Simulation summary

compound	space group	case	method	remark	result	measured
ordered ZnAl$_{0.25}$In$_{0.75}$NO	P1	-	r2SCAN	-	formation energy per atom -1.06 eV atom⁻¹	-
Sn$_{2}$ZnO$_{3}$	Pmmn	2D sheet, 1 layer	SOGGA	-	conduction band minimum below the vacuum level 2.47 eV	-
CsVSe$_{3}$	C222$_{1}$	neutral vanadium self-interstitial, 40-atom cell, from the pure elements	SevenNet-l3i5 (machine-learned potential)	-	E$_{f}$ -1.23 eV	-
V4NiGa	Cmmm	(010) surface, 12.4 Å film	r2SCAN	-	work function 5.16 eV	-
MgZr4N5	I4/m	-	r2SCAN	-	density of states within about 0.4 eV of the Fermi energy 0.216 states/eV per atom	-
LaIrGe	P63/mmc	neutral Ge vacancy, 24-atom cell, from the pure elements	MACE-MPA-0 (machine-learned potential)	-	E$_{f}$ 2.35 eV	-
Cr$_{3}$As	Pm$\bar{3}$n	neutral interstitial C atom, 32-atom cell, from the pure elements	r2SCAN	doubtful	E$_{f}$ 4.05 eV	-
SrMnRhGe2	-	(100) film, about 8 Å thick, with Cu for the outermost Mn	HISS	-	calculated bandgap 0.00 eV	-
Cu$_{2}$Al$_{5}$	-	(101)-oriented slab, about 8 Å thick, with Ni for the outermost Cu	AM05	-	density of states within about 0.2 eV of the Fermi energy 0.391 states/eV per atom	-
Nb$_{4}$W$_{3}$Mo$_{2}$(10$\bar{1}$0) surface	P$\bar{3}$m1	7.8 Å film	HSE06	-	work function 3.93 eV	-
Mo$_{2}$VSe$_{2}$Te$_{4}$	P3m1	neutral Se vacancy (site 2 of 2), 36-atom cell	r2SCAN	-	total magnetic moment per cell 4.001 μB; largest local magnetic moment (spin contribution) 1.285 μB	-
Ca$_{3}$SiO	Imma	S replacing Si, 1 in 6	LDA	doubtful: it includes the strain energy of another functional's geometry	substitution energy -0.82 eV	-
TiIrPdCu(110) surface	F$\bar{4}$3m	8.5 Å film	r2SCAN+SOC	doubtful: the cells may differ in a second way, such as a distortion that only some of them made, so their differences needn't come from the stated change	work function 4.57 eV	-
RuN2	Pnnm	-	r2SCAN	-	length of lattice vector a 4.071 Å; lattice constant b 4.891 Å; lattice constant c 2.711 Å; density 7.941 g/cc; average distance from each atom to its closest neighbor 1.578 Å; average distance between each N atom and its closest neighbour 1.337 Å	a = 4.073, b = 4.888, c = 2.707 Å (on the paper's own axes)
BaCaAl4Se4Te4	C222	-	MACE-MPA-0 (machine-learned potential)	-	average volume per atom 32.0 Å^3/atom	-
Ag$_{6}$NiF$_{8}$	R$\bar{3}$	neutral interstitial He atom, 30-atom cell	PBEsol	-	density of states within about 0.4 eV of the Fermi energy 0.342 states/eV per atom; spin polarization around the Fermi energy -53.42 %; total magnetic moment per cell 4.127 μB; largest local magnetic moment (spin contribution) 1.660 μB	-
Sc6Si2Te3Se	P-1	-	r2SCAN	-	density of states within about 0.4 eV of the Fermi energy 0.365 states/eV per atom	-
MnAl$_{2}$	Fddd	neutral Al vacancy, 24-atom cell	r2SCAN	-	density of states within about 0.4 eV of the Fermi energy 0.599 states/eV per atom; spin polarization around the Fermi energy -44.90 %; total magnetic moment per cell 20.17 μB; largest local magnetic moment (spin contribution) 3.118 μB	-
CrSeBr	P3m1	-	r2SCAN+rVV10	-	directionally averaged hole effective mass (harmonic mean) 1.399 m0; Voigt–Reuss–Hill shear modulus 18.86 GPa; Hill-averaged Young's modulus 47.20 GPa; elastic constant C$_{11}$ 106.8 GPa; elastic constant C$_{12}$ 25.72 GPa; elastic constant C$_{13}$ 11.29 GPa	-
cesium silver iron chloride double perovskite(110) surface	-	14.3 Å film	HSE06	not the ground state	calculated bandgap 2.20 eV	bulk Cs2AgFeCl6 (cubic double perovskite, Fm-3m): band gap 1.6 eV (UV-Vis diffuse reflectance)
ordered InP$_{0.125}$As$_{0.375}$Sb$_{0.5}$	Pmm2	-	HISS	-	calculated largest energy gap near the Fermi level 0.411 eV; calculated highest occupied to lowest unoccupied eigenvalue gap 0.411 eV	-
MoRhPt	I4mm	neutral Rh-on-Pt antisite, 27-atom cell	HSE06	-	density of states within about 0.4 eV of the Fermi energy 0.603 states/eV per atom	-
RbSbTe$_{2}$	R3m	-	WC	-	m$_{e}$* 0.14 m0	-
A15 Cr$_{3}$Ge	-	Ga replacing Cr, 1 in 24	PBEsol	-	density of states within about 0.4 eV of the Fermi energy 0.778 states/eV per atom	-